Computed values

According to DFT (PBEsol), rhombohedral Al4InNP4 in R3m has a B0 of 89 GPa. At the DFT (PBEsol) level, monoclinic Ge2NbSi2W in Cm shows a longitudinal wave speed cL in a polycrystal of 6.564 km s⁻¹, a transverse wave speed cT in a polycrystalline solid of 4.085 km s⁻¹ and a θD from the mean sound velocity of 547.9 K. At the Stillinger-Weber (force field) level, trigonal ordered Cd0.75Zn0.25Te in P3m1 shows a lowest zone-center optical phonon frequency (negative if imaginary) of 34.41 cm^-1. At the r²SCAN+rVV10 level, cubic Ag3NaTe4Zr in P-43m shows an E_f of -0.56 eV/atom. According to DFT (PBEsol), trigonal C3Hf2Nb in P-3m1 (remark: without LO-TO splitting) has a highest Γ-point phonon frequency of 647 cm^-1. As measured, O4VY (I41/amd) has a volume of 13.28 Å³/atom (diffraction). At the DFT (r2SCAN) level, tetragonal O4VY in I41/amd shows an average volume per atom of 13.3 Å³/atom. At the TPSS level, CsAsTe2 in R3m shows an E_f of -0.40 eV/atom. In the lab, Cd0.25Zn0.75S (alloy, P63mc) shows a band gap of 3.2 eV (film, optical absorption). At the DFT (PBEsol) level, rhombohedral ordered Cd0.25Zn0.75S in R3m (pressure: 3 GPa) shows a calculated bandgap energy of 1.62 eV. At the rVV10 level, ZrNb2ReS8 in P3m1 (+1.6% biaxial strain in the (0001) plane, other dimensions held) (remark: doubtful) shows a net magnetization of 0.09 μ_B/atom. According to BEEF-vdW, monoclinic AgBaSn in C2 has an average volume per atom of 31.4 Å³/atom. At the r²SCAN+D3(BJ) level, trigonal S2SnTe2Ti in P3m1 (in the unit cell of ZrSnS2Te2) shows a calculated bandgap energy of 0.00 eV. At the TM level, Sc3FeRh2 in P4/mmm shows an average volume per atom of 15.9 Å³/atom.